DFT results

Fe₅Ga (Cmmm) / MACE-MPA-0 (machine-learned potential) / Voigt–Reuss–Hill shear modulus 76.20 GPa / Hill-averaged Young's modulus 199.5 GPa / isotropic Poisson ratio (VRH) 0.309 / vL (polycrystal) 5.891 km s⁻¹ / transverse wave speed cT in a polycrystalline solid 3.098 km s⁻¹ / ΘD (elastic) 448.5 K
ScPtSn, slab cut parallel to the (10-10) plane, thickness ≈ 8 Å, Pd substituted for the outermost Pt / PBEsol / average nearest-neighbor distance ⟨dNN⟩ 2.705 angstrom / vertical height h between the lowest and highest atoms 6.651 angstrom / nearest-neighbor distance between a substituted site and the rest of the film 2.590 angstrom
Sc₅Ru₄Au (P4/mmm) / r2SCAN+SOC / calculated band gap Eg 0.00 eV
Sn₅S₈Se₂ (C2/m), 2D slab, 1L / HSE12+SOC / calculated band gap Eg 2.03 eV [experiment: bulk SnS1.6Se0.4 (alloy, P-3m1): band gap = 1.9 eV (300 K, piezoreflectance)]
MgInF₅ (C2/c), Pb_In, 1 of 4 replaced / PBEsol / net spin magnetisation per cell 1 μ_B / maximum atom-resolved spin moment 0.219 μ_B
Nb₁₄ZnSn (P4/mmm) / HSE06 / density of electronic states g(E) within roughly 0.4 eV on either side of the Fermi level 0.865 states/eV per atom
CaB₂S₄ (Cc), V_S⁰ (site 4 of 4), 42-atom cell, μi = μi(pure element) / MACE-MPA-0 (machine-learned potential) / defect formation enthalpy ΔHf 1.22 eV
KAgCO3 (Pcca), neutral C vacancy, 24-atom cell / HSE06 (remark: doubtful) / calculated maximum gap around the Fermi energy 1.343 eV
SrAg₂Bi₂ (P4/nmm) / LDA (remark: doubtful: it includes the strain energy of another functional's geometry) / E_form -0.32 eV per atom
Fe₂Co₂Ge (R-3m), (0001) surface, slab thickness = 12.4 Å / r2SCAN+rVV10 / work function Φ 4.12 eV
Fe₁₁Si₅ (Pm-3m), Ga_Fe (next to 8 Fe), 1 of 22 replaced / PBEsol / density of electronic states g(E) within roughly 0.4 eV on either side of the Fermi level 0.703 states/eV per atom / spin polarization near EF 35.82 % / net spin magnetisation per cell 19.08 μ_B / maximum atom-resolved spin moment 2.558 μ_B
SiGe (R3), neutral Ge vacancy (next to 2 Ge and 2 Si), 32-atom cell, Ge-rich / HSE06 (remark: doubtful: it includes the strain energy of another functional's geometry) / defect formation enthalpy ΔHf 2.14 eV